First-principles data

At the r2SCAN level, chiolite Na5Al3F14 shows an E_form of -3.5 eV per atom. In the lab, it shows a formation enthalpy of -7580 kJ/mol (298 K, thermochemical tables).
At the HSE06 level, PdV2Se6 (C2/m, no. 12) shows a calculated band gap Eg of 0.0 eV.
At the r²SCAN+U level, MgAlCrO4 spinel (Imma, no. 74) shows a second-order elastic constant C44 of 127 GPa, a second-order elastic constant C55 of 132 GPa and a second-order elastic constant C66 of 57.3 GPa.
According to HSE06, GaF3 (gallium fluoride) (Im-3, no. 204) has a calculated band gap Eg of 7.6 eV. In experiments on GaF3 (rhombohedral, R-3c), the band gap is 9.6 eV.
At the r2SCAN level, K2HfTeO6 (Fm-3m, no. 225) shows a highest ν_NQR(O) of 2.25 MHz.
According to r²SCAN+U, SrCr(PO4)2 (C2/m, no. 12) has a valence band effective density of states Nv at room temperature of 2.9e+20 cm⁻³, an E(VB) − E(VB−1) in the spin channel of the valence-band maximum of 0.27 eV and an energy spacing ΔE between the α- and β-spin valence-band tops of 0.35 eV.
According to r2SCAN, CsRbCN2 (Cm) has an E_form of -0.6 eV per atom.
At the r2SCAN level, PrCo9Si4 (I4/mcm, no. 140) shows a local magnetic moment on Pr excluding 4f moments of -0.06 Bohr magnetons and a local magnetic moment on Si excluding 4f moments of -0.05 Bohr magnetons.
According to r2SCAN, La2Au3Al4Sn (P-4m2, no. 115) has an elastic shear modulus of 41.8 GPa, a Young's modulus of 110 GPa, a Poisson's ratio σ of 0.31, a density of 8.51 g cm⁻³, a B of 95.7 GPa and a universal anisotropy of 0.17.
At the r2SCAN level, LaMg3Pd2 (C2/m, no. 12) shows a N_5d(EF) of La in states/(eV·La atom) of 0.96, a N_4f(EF) of La in states/(eV·La atom) of 0.099 and a N_4d(EF) of Pd in states/(eV·Pd atom) of 0.12.
According to r2SCAN, La6RuGa2 (P-62m, no. 189) has an imaginary part of the dielectric constant due to interband transitions at 0.5 eV of 73, an imaginary part of the dielectric constant due to interband transitions at 0.75 eV of 61, an imaginary part of the dielectric constant due to interband transitions at 1 eV of 45, an imaginary part of the dielectric constant due to interband transitions at 1.25 eV of 35, an imaginary part of the dielectric constant due to interband transitions at 1.5 eV of 28 and an imaginary part of the dielectric constant due to interband transitions at 2 eV of 25.
At the r²SCAN+rVV10 level, Li4Sm3DyTe8 (R-3m, no. 166) (remark: 4f levels left out) shows a formation energy relative to the convex hull of 1 meV atom⁻¹, a density of 5.93 g cm⁻³ and a formation energy E_f calculated with spin–orbit coupling (SOC) of -1.515 eV per atom.